* tetragonal MnBi2Se4 [I41/amd, tetragonal], neutral H_i center, 28-atom cell: HSE calculated max. energy gap near E_F 1.108 eV, calculated energy separation between the highest filled and lowest empty states 1.108 eV, total spin magnetic moment of the cell 1 Bohr magnetons, maximum atom-resolved spin moment 4.426 Bohr magnetons
* monoclinic LuVO4 [C2/c, monoclinic], Ir_V center, 1 in 4: vdW-DF-cx (remark: doubtful) calculated max. energy gap near E_F 0.567 eV [measured: undoped LuVO4 (I41/amd): band gap = 3.8 eV (single crystal)]
* trigonal Hf2Sn2S7Se [P3m1, trigonal]: HSE06+D3(BJ) calculated max. energy gap near E_F 1.513 eV, calculated energy separation between the highest filled and lowest empty states 1.513 eV
* trigonal Zn6SSe2Te3 [P3m1, trigonal]: TM calculated max. energy gap near E_F 0.659 eV, calculated energy separation between the highest filled and lowest empty states 0.659 eV
* monoclinic YSc4AlN6 [Pm, monoclinic]: HSE calculated max. energy gap near E_F 1.222 eV, calculated energy separation between the highest filled and lowest empty states 1.222 eV
* 3R beta-CuCNS, vanadium-for-Cu substitution, 25% V: HSE (remark: doubtful: the run may have ended in a false, metastable or unconverged electronic or spin state) calculated max. energy gap near E_F 1.350 eV, calculated energy separation between the highest filled and lowest empty states 0.000 eV [measured: undoped CuCNS (beta, hexagonal (rhombohedral), R3m): band gap = 3.6 eV (powder, UV-visible absorption)]
* orthorhombic Ga3Al5As8 [Pmm2, orthorhombic], In_Ga center (site 1 of 2), 1 in 6: DSH calculated max. energy gap near E_F 2.125 eV, calculated energy separation between the highest filled and lowest empty states 2.125 eV
* triclinic BaMnP2O7 [P-1, triclinic], neutral V_P center (site 1 of 2), 44-atom cell: DD-PBE0 calculated max. energy gap near E_F 3.836 eV, calculated energy separation between the highest filled and lowest empty states 3.836 eV, total spin magnetic moment of the cell 15 Bohr magnetons, maximum atom-resolved spin moment 3.518 Bohr magnetons